## CaLaMgTaO₆ (Pc)
HSE06 results
atomic volume: 12.3 Å^3/atom

## Ba₂LaBiO₆ (P2₁/c)
HSE06 results
atomic volume: 16.9 Å^3/atom

## Ta₃Te₄S₂ (C2/m)
r²SCAN+rVV10 results
atomic volume: 25.1 Å^3/atom

## Co3Sn4 (C2/m)
r2SCAN results
atomic volume: 17.9 Å^3/atom

## SrCa₅O₆ (C2/m)
LDA results
atomic volume: 13.6 Å^3/atom

## SrCu₄F₁₂ (Im3̄)
r2SCAN results
atomic volume: 13.1 Å^3/atom

## Cd₂Pb₂SbP₃ (C2)
r²SCAN+rVV10 results
atomic volume: 28.8 Å^3/atom

## La3Ga5O12 (Ia-3d)
r2SCAN results
atomic volume: 12.7 Å^3/atom

## Nb₁₄S₅ (Pnma)
PBEsol results
atomic volume: 16.0 Å^3/atom
experiment: volume = 16.24 Å³/atom (diffraction)

## Sr₃SbBO₃ (P6₃/mmc)
r²SCANh results
atomic volume: 21.1 Å^3/atom

## TmCoSi (Pnma)
r2SCAN results
atomic volume: 16.0 Å^3/atom

## CuZn₁₅Hf₁₆O₄₈ (P1)
r2SCAN results
atomic volume: 11.7 Å^3/atom

## Rh₄Sn₅ (P4̄c2)
r²SCAN+rVV10 results
atomic volume: 19.5 Å^3/atom

## HfMnSi (Pnma)
r2SCAN results
atomic volume: 15.6 Å^3/atom

## Zr₂PdGa₃ (Cm)
r2SCAN results
atomic volume: 17.5 Å^3/atom

## chalcopyrite silver gallium ditelluride
r²SCAN+rVV10 results
atomic volume: 30.1 Å^3/atom
experiment: volume = 29.51 Å³/atom (diffraction)

## BaZr(BO3)2 (R-3)
r2SCAN results
atomic volume: 13.2 Å^3/atom
experiment: BaZr(BO3)2 (R3c): volume = 13.07 Å³/atom (diffraction)

## scheelite-type YVO4 (I41/a)
B3LYP results
atomic volume: 12.1 Å^3/atom
experiment: YVO4 (I41/amd): volume = 13.28 Å³/atom (diffraction)

## Sr₃Ga₃N₅ (P1̄)
r²SCAN+rVV10 results
atomic volume: 15.2 Å^3/atom

## Li₂SnTeO₆ (Pnn2)
r2SCAN results
atomic volume: 10.9 Å^3/atom
experiment: volume = 10.89 Å³/atom (diffraction)

## Ba₅Nb₄O₁₅ (P3̄m1)
HSE06 results
atomic volume: 14.3 Å^3/atom
experiment: volume = 14.28 Å³/atom (298 K, diffraction)

## Pd5InAl2 (I4/mmm)
r2SCAN results
atomic volume: 15.1 Å^3/atom

## Ba₈Zr₇TiO₂₄ (Pm3̄m)
r²SCAN0 results
atomic volume: 14.4 Å^3/atom

## Ba7SrZn16O24 (Fmmm)
r²SCANh results
atomic volume: 13.1 Å^3/atom